DFT results

Q: What does GGA-PBE give for Zn3S2Se [P3m1] (-1.2% biaxial strain in the (11-20) plane)?
A: The calculated E_gap is 1.4 eV.

When In0.5Al0.5P (zincblende random alloy, F-43m) is measured, the smallest direct gap is 2.6 eV (film, low-temperature optical absorption).
Q: What does GGA-PBE give for InAlP2 [P3m1, No. 156]?
A: The calculated smallest direct gap is 1.468 eV.

Q: What does LDA give for WRu2 [P-3m1, No. 164] (remark: without LO-TO splitting)?
A: The highest Γ-point phonon frequency is 217 1/cm.

Task: estimate the GGA-PBEsol result for MgCd2SeTe2 [Cm, No. 8] (+3% uniaxial strain along [010], other dimensions held).
Answer: average nearest-neighbor distance ⟨d_NN⟩ 2.694 Å, shortest Mg–X distance (X in the first shell) 2.582 Å and largest Mg–ligand distance in the first coordination shell 2.816 Å

Q: What does GGA-PBE give for Li4AgCl5 [R-3m, No. 166] (+2% uniaxial strain along [11-20], other dimensions held) (remark: doubtful)?
A: The reciprocal of the direction-averaged inverse hole effective mass is 2.959 m_e.

Task: estimate the GGA-PBEsol result for PbTi2SnO6 [P4/mmm] (remark: doubtful).
Answer: m_e* 0.64 m_e

Q: What does SevenNet-0 (machine-learned potential) give for WPtNi [Imm2, No. 44] (+1.2% shear strain between [001] and [100])?
A: The energy difference ΔE with respect to the unstrained lattice is 0.141 meV/atom and the shear stress τ is 0.281 GPa.

Task: estimate the PET-OMat-S (machine-learned potential) result for Li12TeMoN8 [P-4m2].
Answer: B_0 78 GPa